DFT results

PBEsol run on cubic La-Cu compound LaCu in Pm-3m finished: volume per atom = 23.1 Å³/atom
SevenNet-l3i5+D3(BJ) (machine-learned potential) run on monoclinic scandium tantalum chloride ScTaCl8 in P2 (remark: without LO-TO splitting) finished: highest-frequency Γ mode without LO–TO splitting = 406 1/cm
PBE run on SO2 in P41212 finished: calculated density = 1.473 g/cm^3, mean NN distance = 1.454 Å, unit-cell parameter a = 6.159 Å, ⟨d⟩ from the S site to its 2 NNs = 1.454 Å; vs observed: SO2 (phase not stated): density 1.9 g/cm³
PBEsol+U run on rhombohedral yttrium titanium oxide YTiO3 in R-3c finished: maximum local spin moment = 0.830 Bohr magnetons; vs observed: YTiO3 (Pnma): ordered moment 0.753 μB (for Ti, the component along the 7.6 Å axis, at 2 K, by neutron diffraction, on a powder)
PBE+U run on LiMnVO5 in Pmn21 finished: maximum local spin moment = 3.000 Bohr magnetons
r2SCAN run on MgNi4S6 in R-3 finished: unit-cell parameter a = 5.871 Å, unit-cell parameter c = 16.19 Å, calculated density = 4.652 g/cm^3, mean NN distance = 2.317 Å, shortest S nearest-neighbour distance = 2.296 Å, largest S–ligand distance in the first coordination shell = 2.477 Å
PBE+U run on trigonal lithium manganese titanium fluoride LiMnTiF6 in P321 finished: net magnetization = 0.44 μ_B/atom
SevenNet-l3i5 (machine-learned potential) run on monoclinic GaSbTe3 in Cc finished: volume per atom = 36.0 Å³/atom
PBEsol run on monoclinic ordered Ge0.375Si0.625 in Cm finished: enthalpy of formation = 0.01 eV per atom
PBE+D3 run on FGeH6P, two-dimensional crystal finished: electron effective mass m* = 0.60 mₑ
r²SCAN+D4 run on tetragonal ordered Cd0.2Hg0.8Se in I-4m2 finished: volume per atom = 29.2 Å³/atom
optB88-vdW run on tetragonal Hf-Co-Ga compound HfCoGa5 in P4/mmm, -0.5% biaxial strain in the (001) plane finished: calculated band gap = 0.00 eV
PET-OMat-S (machine-learned potential) run on orthorhombic GeS2Sb2Te2 in Imm2 finished: frequency of the lowest Γ-point optical mode (negative values denote imaginary frequencies) = -115.3 1/cm
PBE run on trigonal sodium tantalum niobium oxide Na3TaNb2O9 in P-3m1 finished: calculated band gap = 1.82 eV
PET-OMAD-S (machine-learned potential) run on hexagonal Li-Pd compound LiPd in P-6m2, +3% biaxial strain in the (10-10) plane finished: volume per atom = 14.0 Å³/atom; vs observed: unstrained LiPd (P-6m2): volume 13.85 Å³/atom (diffraction)
PBE+D3 run on rhombohedral HgSeTeZn in R3m finished: volume per atom = 29.0 Å³/atom
HSE06 run on ZrSnS4, sheet, on the lattice of ZrSnSe4 finished: conduction band minimum below the vacuum level = 6.11 eV
B3PW91 run on rock-salt BaTe, -4.5% uniaxial strain along [111] finished: calculated E_g (direct) = 2.869 eV
PBEsol run on orthorhombic Nb-Re compound NbRe3 in Cmmm finished: density of electronic states g(E) within roughly 0.2 eV on either side of the Fermi level = 0.970 states/eV per atom, average Fermi velocity = 5.282 10⁵ m/s
rigid-ion Morse (force field) run on orthorhombic ordered Ge0.5Si0.5O2 in Cmmm, +2% uniaxial strain along [100] finished: volume per atom = 9.0 Å³/atom
PBEsol0 run on orthorhombic lead strontium titanium oxide PbSrTi2O6 in Pmm2 finished: calculated E_g (direct) = 4.968 eV
PET-OMAD-S (machine-learned potential) run on hexagonal ordered W0.25Mo0.75C in P6_3/mmc, +2.4% biaxial strain in the (0001) plane, other dimensions held finished: strain energy per atom = 26.63 meV atom⁻¹, mean in-plane stress σ_∥ (positive = tensile) = 16.44 GPa
PBEsol run on SrTaP2Cl in Ima2, +3.6% biaxial strain in the (001) plane (remark: doubtful) finished: density of electronic states g(E) within roughly 0.2 eV on either side of the Fermi level = 0.082 states/eV per atom
r2SCAN run on monoclinic hafnium tungsten oxide HfWO4 in P2_1 (remark: doubtful) finished: calculated E_g (direct) = 0.333 eV
r2SCAN run on tetragonal BClN2Ti in I-4m2 finished: volume per atom = 12.0 Å³/atom
PBE run on NbBi in I41md, -1.6% biaxial strain in the (001) plane (remark: without LO-TO splitting) finished: highest-frequency Γ mode without LO–TO splitting = 201 1/cm
PBE run on rhombohedral bismuth ruthenium lanthanum oxide BiRuLa2O6 in R3 (remark: doubtful: the cell's symmetry or starting geometry may have kept it from a lower structure) finished: volume per atom = 15.2 Å³/atom
PBEsol run on SnSi3Ge4 in R3m, -2.4% biaxial strain in the (10-10) plane finished: calculated band gap = 0.00 eV
PET-OMAD-S (machine-learned potential) run on orthorhombic yttrium scandium indium nitride YSc6InN8 in Cmmm finished: frequency of the lowest Γ-point optical mode (negative values denote imaginary frequencies) = 130.9 1/cm
PBEsol run on monoclinic ordered Rb0.4K0.6Cl in C2/m, +1.2% biaxial strain in the (010) plane (remark: doubtful) finished: harmonic mean of the directional hole effective masses = 1.367 mₑ
PET-OMAD-S (machine-learned potential) run on cubic cesium palladium chloride Cs2PdCl6 in Fm-3m (remark: without LO-TO splitting) finished: highest-frequency Γ mode without LO–TO splitting = 335 1/cm; vs observed: highest zone-centre phonon 338 cm⁻¹ (powder, far-infrared ATR peak)
r2SCAN run on hexagonal La-Ni-Zn-Ga compound La2Ni8ZnGa in P-6m2 finished: volume per atom = 14.6 Å³/atom